Calculated properties

PET-MAD-S 1.6 (machine-learned potential) predicts that LuRb3BrCl5 (space group P1) has a V/N of 35.3 Å^3/atom.

DFT-r2SCAN gives Sc2O3 (space group C2/m) a V/N of 12.0 Å^3/atom. Measurements on Sc2O3 (Ia-3) find a volume of 11.89 Å³/atom (296 K, diffraction).

DFT-PBEsol gives GaInK2H4 (space group Amm2) a V/N of 19.3 Å^3/atom.

DFT-HSE06 gives Li3NaB2F10 (space group C2/m) a V/N of 11.1 Å^3/atom.

DFT-r2SCAN gives AuGeSb (space group P213) a V/N of 22.2 Å^3/atom.

DFT-r2SCAN predicts that Mg3Sn3Se5Te (space group P3m1) has a V/N of 32.7 Å^3/atom.

MACE-MPA-0 (machine-learned potential) gives TaCo (space group Pm-3m) (remark: not the ground state) a V/N of 14.3 Å^3/atom.

r²SCAN+rVV10 gives PbSi2CGe2 (space group P3m1) a V/N of 20.2 Å^3/atom.

PET-OMat-S (machine-learned potential) predicts that Al3Sc4 (space group P6/mmm) has a V/N of 20.5 Å^3/atom.

SevenNet-l3i5 (machine-learned potential) predicts that PbCs2F2Cl2 (space group I4/mmm) has a V/N of 31.4 Å^3/atom.

SevenNet-0 (machine-learned potential) predicts that CuInGe2O6 (space group R3) has a V/N of 10.7 Å^3/atom.

PET-OMat-S (machine-learned potential) gives Hf2ZrB6 (space group P6/mmm) a V/N of 10.1 Å^3/atom.

PET-OMAD-S (machine-learned potential) predicts that Ga3Ta3B (space group Imm2) has a V/N of 14.5 Å^3/atom.

DFT-PBEsol gives NbSi4C5 (space group I-4m2) a V/N of 11.1 Å^3/atom.

DFT-PBEsol predicts that Na2CaMgAs2 (space group P-4m2) has a V/N of 25.7 Å^3/atom.

DFT-HSE06 gives In2Ta (space group P4/mmm) a V/N of 21.4 Å^3/atom.

OFR2 gives In2Au (space group Fm-3m) a V/N of 23.3 Å^3/atom. As measured, it has a volume of 22.91 Å³/atom (diffraction).

DFT-HSE06 predicts that ZrHf2N (space group Cmmm) has a V/N of 17.7 Å^3/atom.

r²SCAN-L gives Zn3Mg3Se5Te (space group P3m1) a V/N of 25.4 Å^3/atom.

MACE-MPA-0 (machine-learned potential) gives Pd3Na2O4 (space group Immm) (-2% [001] uniaxial strain) a V/N of 12.4 Å^3/atom.

DFT (LDA) predicts that CdMgSi2P4 (space group I-4) has a V/N of 20.3 Å^3/atom.

DFT-PBEsol gives Nb3W2TiC3 (space group R3) a V/N of 13.0 Å^3/atom.

PET-OMat-S (machine-learned potential) gives Cu2CaSnSe3S (space group Cm) a V/N of 25.4 Å^3/atom.

PET-MAD-S 1.6 (machine-learned potential) gives AlMo2TiC2 (space group P6_3/mmc) a V/N of 12.2 Å^3/atom.

DFT-r2SCAN gives MgZnSSe (space group R3m) (-0.8% biaxial strain in the (10-10) plane) a V/N of 22.5 Å^3/atom.

r²SCAN+SOC predicts that Y3S2 (space group R-3m) has a V/N of 24.3 Å^3/atom.

DFT-r2SCAN predicts that Ti4GaSn (space group C2/m) has a V/N of 17.2 Å^3/atom.

DFT-HSE06 gives Li2RbCsBrCl3 (space group Cm) a V/N of 30.1 Å^3/atom.

DFT-PBEsol predicts that Sn5Si3C2 (space group R3m) has a V/N of 19.9 Å^3/atom.

DFT-PBEsol gives ScO2 (space group C2/m) a V/N of 10.4 Å^3/atom.

r²SCAN+D3(BJ) predicts that K2ThI2Br4 (space group C2/m) has a V/N of 43.1 Å^3/atom.

DFT-HSE06 predicts that TiYO (space group P4/nmm) has a V/N of 15.3 Å^3/atom.